PdCl3 (space group Immm) | r2SCAN+rVV10 | volume 21.6 Å³/atom
trigonal BeAlAsTe (space group P3m1, No. 156) | r2SCAN+rVV10 | volume 22.7 Å³/atom
cubic NaAu (space group Fm-3m, No. 225) | PBE | volume 27.6 Å³/atom
monoclinic BeWCl<sub>5</sub> (space group C2/m, No. 12) | r2SCAN+U+rVV10 | volume 26.0 Å³/atom
orthorhombic U<sub>4</sub>BN<sub>4</sub> (space group Cmcm, No. 63) | r²SCAN | volume 13.8 Å³/atom
cubic GaAs | r2SCAN+rVV10 | volume 22.5 Å³/atom; vs expt.: volume = 22.59 Å³/atom (diffraction)
monoclinic Ba<sub>3</sub>FeOsO<sub>7</sub> (space group Cm, No. 8) | r2SCAN+U | volume 17.6 Å³/atom
Ag2ThF6 (space group P-62m) | r2SCAN+rVV10 | volume 14.0 Å³/atom
tetragonal KCuH<sub>2</sub> (space group I4/mcm, No. 140) | PBE | volume 16.6 Å³/atom
tetragonal UGa<sub>2</sub>Al (space group P4/mmm, No. 123) | r²SCAN | volume 19.3 Å³/atom
hexagonal CsNiBr<sub>3</sub> (space group P6<sub>3</sub>/mmc, No. 194) | r2SCAN+rVV10 | volume 28.6 Å³/atom
orthorhombic Fe<sub>3</sub>AlO<sub>6</sub> (space group Pna2<sub>1</sub>, No. 33) | r²SCAN | volume 10.1 Å³/atom
LiFeMoI6 (space group P312) | r2SCAN+U+rVV10 | volume 33.1 Å³/atom
triclinic V<sub>7</sub>O<sub>12</sub> (space group P-1, No. 2) | r2SCAN+U | volume 10.1 Å³/atom
monoclinic GaAlGe<sub>2</sub>Te<sub>2</sub> (space group P2<sub>1</sub>/m, No. 11) | r²SCAN | volume 28.9 Å³/atom
Th3ON3Br (space group Cmcm) | r2SCAN+rVV10 | volume 20.2 Å³/atom
monoclinic NaAs (space group P2<sub>1</sub>/c, No. 14) | HSEsol | volume 23.0 Å³/atom
rhombohedral Au<sub>3</sub>InCl<sub>6</sub> (space group R-3, No. 148) | HSEsol | volume 26.6 Å³/atom
monoclinic K<sub>3</sub>BP<sub>2</sub> (space group C2/c, No. 15) | r²SCAN | volume 29.0 Å³/atom; vs expt.: volume = 29.20 Å³/atom (diffraction)
trigonal Mn<sub>2</sub>C (space group P-3m1, No. 164) | r²SCAN | volume 10.4 Å³/atom
tetragonal LiPdPtAs (space group P4/nmm, No. 129) | r²SCAN | volume 14.3 Å³/atom
cubic Rh<sub>2</sub>As (space group Fm-3m, No. 225) | r²SCAN | volume 15.4 Å³/atom
Heusler LaCu<sub>2</sub>In | r²SCAN | volume 20.1 Å³/atom; vs expt.: volume = 20.14 Å³/atom (diffraction)
triclinic Si<sub>3</sub>H<sub>8</sub>O(OH)<sub>2</sub> (space group P1, No. 1) | r2SCAN+D4 | volume 11.3 Å³/atom